compound; space group; case; theory; remark; result; measured
monoclinic Mg2CdZnSe2S2; C2/m; m/n superlattice, m = 2, n = 2; DFT (PBEsol); -; enthalpy of formation -0.90 eV per atom; -
cubic BaTiO3; Pm-3m; -; DFT (PBEsol); -; mean atomic volume 12.6 Å3/atom; volume = 12.87 Å³/atom (diffraction)
monoclinic Ti2SSe2Te; Pm; -; DFT (LDA); doubtful: it includes the strain energy of another functional's geometry; enthalpy of formation -0.99 eV per atom; -
Sc2V2AlGaAs2; P21; 2 + 2 superlattice; DFT (LDA); doubtful: it includes the strain energy of another functional's geometry; enthalpy of formation -0.53 eV per atom; -
Bi2SeTe2; -; sheet, two layers, turned 180°, Te over Se; MS2; doubtful; ionization potential 5.89 eV; -
tetragonal Ta4MoWCo2; P4/mmm; m/n superlattice, m = 1, n = 1; DFT (PBE); -; "density 14.72 g/cc; average nearest-neighbor distance ⟨d_NN⟩ 2.737 Å; a 4.471 Å; length of lattice vector c 6.326 Å; mean interatomic distance between molybdenum and its 8 nearest neighbouring atoms 2.736 Å; mean interatomic distance between tungsten and its 8 nearest neighbouring atoms 2.741 Å"; -
monoclinic Hf2Zr2CN3; C2/m; m/n superlattice, m = 2, n = 2; DFT (LDA); -; density of states within about 0.4 eV of the Fermi energy 0.282 states/eV per atom; -
PtPdTe2Se2; P2/m; 1 + 1 superlattice; PBE+D3(BJ); -; "mean interatomic distance between tellurium and its 3 nearest neighbouring atoms 2.681 Å; mean interatomic distance between selenium and its 3 nearest neighbouring atoms 2.560 Å"; -